Computed values

rhombohedral BiCsF₆K₂ (R3, rhombohedral), at 6 GPa; PET-MAD-S 1.6 (machine-learned potential); volume per atom 17.9 Å³/atom
Cd2Zn3S3Se2 (R3m); DFT-LDA; volume per atom 21.9 Å³/atom
tetragonal Co₄Fe₃Ge (P4/mmm, tetragonal), at 8 GPa; AM05; volume per atom 10.7 Å³/atom
orthorhombic Mo₄NbW (Cmmm, orthorhombic); GGA-PBEsol; volume per atom 15.7 Å³/atom
trigonal La₃LuO₆ (P3m1, trigonal), at 15 GPa; DFT-LDA; volume per atom 13.4 Å³/atom
trigonal Ba₃O₉Sc₂Zr (P3̄m1, trigonal); HSE; volume per atom 14.6 Å³/atom
rhombohedral Ag₃AuSe₂ (R32, rhombohedral), +2% uniaxial deformation along [112̄0]; r2SCAN+SOC; volume per atom 22.3 Å³/atom [expt.: unstrained Ag3AuSe2 (I4132): volume = 20.62 Å³/atom (diffraction)]
trigonal BaO₈Si₂Sr₂Zn (P3̄m1, trigonal), -2.25% (112̄0) biaxial strain; GGA-PBEsol; volume per atom 12.7 Å³/atom
orthorhombic Fe₂MnNb₃Ru₆ (Immm, orthorhombic); r²SCAN; volume per atom 14.6 Å³/atom
monoclinic Hg₂MgS₅SeZn₃ (Cm, monoclinic); GGA-PBEsol; volume per atom 22.1 Å³/atom
K3InI4 (I4/mmm), +2% uniaxial strain along [100]; r²SCAN; volume per atom 44.8 Å³/atom
tetragonal GeSi₅ (I4̄m2, tetragonal), -1.6% uniaxial deformation along [001]; rev-vdW-DF2; volume per atom 20.6 Å³/atom
orthorhombic C₃GeSi₄ (Pmm2, orthorhombic), at 6 GPa; LAK; volume per atom 12.1 Å³/atom
triclinic ordered CaAl₂Se₁.₅S₂.₅ (P1, triclinic); GGA-PBEsol; volume per atom 22.4 Å³/atom
tetragonal Pb₂SeTe₂Zn (I4̄m2, tetragonal); r²SCAN; volume per atom 37.9 Å³/atom
trigonal Al₉CuRu₂ (P3̄m1, trigonal); r2SCAN+SOC; volume per atom 14.3 Å³/atom